{"compound": "C17H17N3OS", "space_group": "P-1", "method": "DFT-r2SCAN", "r2SCAN band gap without spin-orbit coupling [eV]": 2.28}
{"compound": "SrMn2AsP", "space_group": "I4mm", "method": "DFT-r2SCAN", "average Bader volume per Sr atom [Å³]": 19.8, "average Bader volume per Mn atom [Å³]": 13.2, "average Bader volume per As atom [Å³]": 29.8, "average Bader volume per P atom [Å³]": 27.7}
{"compound": "Zn3(BO3)(PO4)", "space_group": "Cm", "method": "DFT-HSE06", "calculated electronic band gap [eV]": 5.31}
{"compound": "spinel Gd2MgSe4", "method": "r²SCAN+rVV10", "volume [Å3/atom]": 28.4}
{"compound": "Na2YPuS4", "space_group": "No. 10", "method": "DFT-HSE06", "calculated E_g^dir [eV]": 2.05}
{"compound": "Sr(VO)2(PO4)2·4H2O", "space_group": "No. 9", "method": "r²SCAN+U", "calculated electronic band gap [eV]": 2.11}
{"compound": "HfTiZn4", "space_group": "No. 216", "method": "DFT-r2SCAN", "ω_p [eV]": 3.79, "Fermi-surface rms average of v_F [×10⁵ m/s]": 4.78, "product of electrical resistivity ρ and carrier mean free path λ [×10⁻¹⁶ Ω m²]": 17.4, "current spin polarization [%]": -4}
{"compound": "C18H20N2Se2", "space_group": "P-1", "method": "r²SCAN+rVV10", "volume [Å3/atom]": 9.6, "lab value": "volume = 10.30 Å³/atom (296 K, diffraction)"}